Computed values

KLaZr2O6 (space group I-42m), at p = 4.5 GPa by HSE06@PBE -> calculated smallest direct gap 5.965 eV
TaVO5 (space group I4mm), at p = 4 GPa by PBE -> volume 16.8 Å³ per atom; vs measured: TaVO5 (Pnma) at ambient pressure: volume = 16.19 Å³/atom (diffraction)
ordered Hf0.5Zr0.5O2 (space group P4/mmm) by LAK -> calculated band gap 4.02 eV
CoV2Se4 (space group C2/m), uniaxially strained by +2% along [100] by LDA -> density of states within about 0.2 eV of the Fermi level 0.798 states/eV per atom, energy relative to the unstrained cell 3.566 meV/atom, uniaxial stress, positive in tension 3.468 GPa
CdCl2 (space group Pnnm), at the lattice parameters of CaCl2 by LDA -> shear modulus (Hill average) 11.62 GPa, Young's modulus (Hill average) 29.95 GPa, Poisson's ratio (Hill average) 0.289, longitudinal speed of sound in a polycrystal 3.132 km/s, transverse speed of sound in a polycrystal 1.707 km/s
ordered Sn0.5Ge0.25Si0.25O2 (space group C2), -0.75% equibiaxial strain in (100) by PBEsol -> calculated smallest direct gap 2.637 eV
PbSi3C4 (space group P3m1) by GFN1-xTB (tight binding) -> elastic constant C13 72.45 GPa, elastic constant C33 390.9 GPa, elastic constant C44 85.14 GPa
ordered Ge0.125Si0.875 (space group P-4m2) by GFN1-xTB (tight binding) -> elastic Debye temperature 496.9 K
CdTe (space group P63/mmc) by PBE+D4 -> formation energy -0.23 eV per atom; vs measured: CdTe (ZnS type, F-43m): formation enthalpy = -24.33 kcal/mol (298 K)
wurtzite CuCl (space group P63mc), +0.8% uniaxial strain along [1-100] by GFN1-xTB (tight binding) -> electron effective mass 0.40 electron masses; vs measured: unstrained CuCl (phase not stated): electron mass = 0.43 m_e (weighted average over directions)
gray antimony (Sb), +1.5% equibiaxial strain in (11-20) by PBE -> mean in-plane stress, positive in tension 0.921 GPa
InGa3Al2Sb6 (space group Cm), uniaxially strained by -0.8% along [010] by PBEsol -> calculated smallest direct gap 0.146 eV
ordered Hg0.5Cd0.5Se0.5Te0.5 (space group Pmm2) by Stillinger-Weber (force field) -> volume 30.8 Å³ per atom
CaLa2Cu2O6 (space group I4/mmm) by revTPSS (remark: doubtful: it includes the strain energy of another functional's geometry) -> formation energy -2.31 eV per atom
AlB3P4 (space group P-43m), uniaxially strained by +0.5% along [111] by PBEsol -> lattice constant a 4.790 Å, density 2.770 g/cm³, mean distance to the nearest neighbour 2.051 Å, shortest distance from P to its first shell of neighbours 2.024 Å, longest distance from P to its first shell of neighbours 2.233 Å
β-Li3PO4 by PBE -> formation energy -2.44 eV per atom; vs measured: formation enthalpy = -2096 kJ/mol (powder, 298.15 K, evaluated thermochemical data)
CoPdNi2Si8 (space group Cm), -0.8% equibiaxial strain in (001) by r²SCAN -> calculated band gap 0.00 eV
SrHg2As2 (space group I4/mmm), at the lattice parameters of BaHg2As2 by PBEsol -> mean distance to the nearest neighbour 2.871 Å, mean distance from the Sr site to its 16 nearest neighbours 3.642 Å
ordered Co2Hf0.5Zr0.5Si2 (space group Cmmm) by PBE -> volume 13.4 Å³ per atom
LaBiAl2O6 (space group I-42m), uniaxially strained by -0.5% along [001] by r²SCAN -> hole mass (harmonic mean over directions) 1.299 m_e, energy relative to the unstrained cell 0.235 meV/atom, uniaxial stress, positive in tension -1.275 GPa
SnSi5C6 (space group P3m1), +4.5% strain along [0001], no Poisson relaxation by GFN1-xTB (tight binding) -> calculated smallest direct gap 2.475 eV
ordered Sr0.5Ca0.5TiO3 (space group I-42m), -3.6% equibiaxial strain in (001) by r2SCAN+D3(BJ)-ATM (remark: doubtful) -> electron effective mass 0.97 electron masses
RhPtAl2 (space group P4/mmm), on the lattice of RhNiAl2 by PBE -> resistivity times mean free path, ρλ (in the basal plane) 8.815 10⁻¹⁶ Ω m², resistivity times mean free path, ρλ (along c) 7.474 10⁻¹⁶ Ω m²
W2MoO9 (space group Cmmm) by PW91 -> lowest optical phonon at the zone centre (negative if imaginary) -366.8 cm⁻¹
trirutile MgTa2O6 by PBEsol -> lowest optical phonon at the zone centre (negative if imaginary) 38.41 cm⁻¹, mean electronic relative permittivity 5.176, long-wavelength refractive index (mean over directions) 2.275, birefringence (extraordinary less ordinary index) 0.103; vs measured: refractive index = 2.07 (in the basal plane, direct focusing in a polarizing microscope)
TiCu (space group P-6m2), at p = 1.5 GPa by EAM (force field) (remark: doubtful: it relaxed to a cell whose proportions differ from the given one's by over 8%) -> volume 14.8 Å³ per atom; vs measured: TiCu (P4/mmm) at ambient pressure: volume = 14.08 Å³/atom (diffraction)
ordered ZnS0.375Se0.625 (space group R3m) by LDA -> calculated band gap 1.50 eV
Pt3Hg (space group Pm-3m), +0.8% equibiaxial strain in (111) by PET-OMAD-S (machine-learned potential) -> lowest optical phonon at the zone centre (negative if imaginary) 99.46 cm⁻¹
MgGe3Zn2O6 (space group P3m1) by r²SCAN -> formation energy -1.31 eV per atom
AgCuNiSn (space group Pmn21) by rev-vdW-DF2 -> volume 15.1 Å³ per atom
cubic perovskite CsCdF3 by PBE -> volume 19.0 Å³ per atom
MgI2, freestanding sheet, in-plane uniaxial ε = +1.6%, ⊥ shortest lattice translation by vdW-DF-cx -> energy relative to the unstrained cell 1.268 meV/atom, uniaxial stress, positive in tension 0.489 N/m